{"formula": "GaAuCu2Se2S2", "sg": "No. 42", "case": "1:1 superlattice", "xc": "DFT-PBEsol", "volume per atom [Å^3/atom]": 20}
{"formula": "B2 CdNd", "xc": "MVS", "magnetization M [Bohr magnetons per atom]": 2.0}
{"formula": "ZrHfSc2N4", "sg": "No. 123", "case": "2:2 superlattice", "xc": "DFT-r2SCAN", "theoretical density [g/cm^3]": 7.455, "average distance from each atom to its closest neighbor [Å]": 2.247, "cell parameter a [Å]": 3.201, "length of lattice vector c [Å]": 18.07, "mean Hf–neighbor distance (6 nearest neighbors) [Å]": 2.253, "mean Zr–neighbor distance (6 nearest neighbors) [Å]": 2.270}
{"formula": "Ag2Ba", "sg": "No. 191", "xc": "DFT-HSE06", "computed electronic band gap [eV]": 0.0}
{"formula": "Ge2SnPbC2", "sg": "Imm2", "case": "1 + 1 superlattice", "xc": "DFT (LDA)", "remark": "doubtful: the cells may differ in a second way, such as a distortion that only some of them made, so their differences needn't come from the stated change", "near-Fermi-level density of states (DOS, window half-width ≈ 0.4 eV) [states/eV per atom]": 0.276}
{"formula": "Al3Pt2", "sg": "No. 164", "xc": "RPA@r²SCAN", "enthalpy of formation [eV per atom]": -1.0, "lab value": "formation enthalpy -475 kJ/mol, or -0.9846 eV/atom (quoted from the de Boer and Pretorius compilations)"}
{"formula": "Mo2Re2TaTi", "sg": "No. 6", "case": "2:2 superlattice", "xc": "DFT-PBEsol", "enthalpy of formation [eV per atom]": -0.1}
{"formula": "Li2Cd2Ag", "sg": "P4/m", "case": "1 + 1 superlattice", "xc": "DFT (LDA)", "remark": "doubtful: it includes the strain energy of another functional's geometry", "enthalpy of formation [eV per atom]": -0.2}